According to rev-vdW-DF2, InPO3 (R3m) (+1.5% uniaxial strain along [11-20]) has a volume of 12.0 Å³ per atom.
According to DFT (PBE), Au₃Cd (No. 194) (remark: doubtful) has a volume of 18.6 Å³ per atom. Measurements on Au3Cd (P4/mmm) find a volume of 17.46 Å³/atom (diffraction).
According to PET-MAD-S 1.6 (machine-learned potential), In₃GaO₆ (No. 146) (-1.2% biaxial strain in the (11-20) plane) has a volume of 11.7 Å³ per atom.
According to GFN1-xTB (tight binding), WTiSSe3 (P3m1) has a volume of 18.3 Å³ per atom.
According to MACE-MPA-0+D3(BJ) (machine-learned potential), δ-HAlO₂ (No. 31) has a volume of 7.1 Å³ per atom. When it is measured, the volume is 7.05 Å³/atom (diffraction).
At the DFT (PBEsol) level, Cd₂STe (No. 59) shows a volume of 23.3 Å³ per atom.
According to PET-OMAD-S (machine-learned potential), Hf2W3N5 (R-3m) has a volume of 10.5 Å³ per atom.
At the DFT (r2SCAN) level, cubic CsPbBr₃ (No. 221) (at 2 GPa) shows a volume of 38.6 Å³ per atom. Experimentally, CsPbBr3 (Pm-3m) at ambient pressure has a volume of 40.45 Å³/atom (diffraction).